compound	symmetry	system	method	calculated energy band gap [eV]	expt.
MgTe<sub>2</sub>O<sub>5</sub>	No. 15	-	HSE06	3.61	-
SrFe<sub>2</sub>Se<sub>6</sub>	No. 162	at 0.5 GPa	PBEsol+SOC	0.00	-
N	No. 194	-	LDA	6.12	N2 (Pa-3): optical gap 8.5 eV (film, 6 K, VUV absorption)
CoNi2Cu3Al6	Pm	-	PBEsol	0.00	-
MgB2O4	I4/m	-	HSE06	6.59	-
Mg6S5Se	C222	-	HSE06	4.27	-
TiMoReS<sub>6</sub>	No. 156	at 4 GPa	HSE06	0.00	-
ScBiO<sub>4</sub>	No. 65	-	evGW0@r²SCAN	2.10	-
Nb<sub>5</sub>Ag<sub>3</sub>	No. 35	-	rMS-RPBEl	0.00	-
Cu<sub>2</sub>SrSnSe<sub>4</sub>	No. 121	at 4 GPa	HSE06	0.70	-
β-PbO	No. 57	at 2 GPa	r²SCAN+D3(BJ)	2.33	PbO (massicot (β), Pbcm) at ambient pressure: band gap 2.8 eV (approximate value)
PtNi<sub>2</sub>In<sub>4</sub>	No. 166	-	PBEsol+DMFT	0.00	-
Pt<sub>2</sub>Si<sub>3</sub>	No. 194	[11-20] axis strained uniaxially by +0.5%	PBEsol	0.00	-
MgCdCu<sub>3</sub>Sn	No. 186	-	MS0	0.00	-
CrVNbN<sub>3</sub>	No. 107	-	PBEsol+DMFT	0.00	-
Sc<sub>2</sub>In<sub>4</sub>Te<sub>3</sub>S<sub>5</sub>	No. 6	-	rev-vdW-DF2	0.00	-
NbWSi<sub>2</sub>C<sub>4</sub>	No. 156	-	HSE06	0.00	-
Pd<sub>2</sub>Rh<sub>2</sub>Cu	No. 63	-	HSEsol	0.00	-
SnS<sub>2</sub>	No. 227	[001]–[110] shear strain: +3.6%	DD-r²SCANH	2.28	unstrained SnS2 (P-3m1): band gap 2.17 eV
Zr<sub>2</sub>HfS<sub>4</sub>Se<sub>2</sub>	No. 8	at the lattice parameters of Zr<sub>2</sub>TiS<sub>4</sub>Se<sub>2</sub>	r²SCAN+D3(BJ)	0.80	-
K2TlBr3	Immm	-	HSE06	4.45	-
Cs2RhI5	P4/mmm	-	WC	0.00	-
NaCaLuH<sub>6</sub>	No. 174	+0.8% equibiaxial strain in (11-20)	HSE06	4.19	-
LiS	P63/mmc	+4.5% biaxial strain in the (0001) plane	MN15	4.61	-